crystal	symmetry	case	theory	volume per atom [Å3/atom]	lab value
barium oxide	P63/mmc	-	DFT-r2SCAN	24.8	-
LuOH	R-3m	-	DFT-HSE06	11.8	-
Pb3SnO6	R-3	at 6 GPa	DFT (LDA)	13.2	-
Ti2NbAl3	P-6m2	-	MACE-MPA-0 (machine-learned potential)	16.8	-
Sr4SbPBr2	I-4m2	-	DFT-r2SCAN	34.3	-
bismuth selenochloride	P3m1	-	DFT (LDA)	27.8	-
Fe6Co3SiGe2	C2/m	-	DFT-r2SCAN	11.9	-
Ba2Pd2Ag	C2/m	-	PET-OMAD-S (machine-learned potential)	25.6	-
ZrTiNi2Ge4	P4mm	at a pressure of 10 GPa	DFT-HSE06	14.2	-
YTlSe2	P63/mmc	-	DFT-r2SCAN	29.1	-
Co2RhAl	P4/mmm	-	DFT-r2SCAN	12.5	-
chalcopyrite beryllium silicon nitride	I-42d	-	DFT (LDA)	8.1	BeSiN2 (Pna21): volume = 8.36 Å³/atom (diffraction)
AuCrS2	R-3m	+1% (10-10) biaxial strain	DFT-PBEsol	18.4	unstrained AuCrS2 (R3m): volume = 18.78 Å³/atom (diffraction)
Mg2Zn3Te5	I-4m2	-0.75% axial strain in the [110] direction	DFT (LDA)	29.7	-
Cd2Hg2ZnS5	Cm	-	revPBE0	24.9	-
MgS2	Pnnm	-	DFT (LDA)	18.5	-
karelianite (vanadium sesquioxide)	-	-	DFT-HSE06	10.1	volume = 9.86 Å³/atom (diffraction)
Cd2Be2SeTe3	P3m1	-	HSE03	27.1	-
BaPdGe3	I4mm	at a pressure of 2 GPa	SCAN	21.0	-
V4AuAlC2	P-6m2	-	PET-OMat-S (machine-learned potential)	12.3	-
Mg2YBiO6	R3	-	DFT-r2SCAN	12.2	-
SrNiF6	R-3m	at 12 GPa	PET-OMAD-S (machine-learned potential)	10.6	SrNiF6 (R-3m) at ambient pressure: volume = 12.02 Å³/atom (diffraction)
Au2HgGeS2Te2	Fmm2	-	DFT-r2SCAN	27.1	-
BaSrAg2PAs	Imm2	-	DFT-PBEsol	24.6	-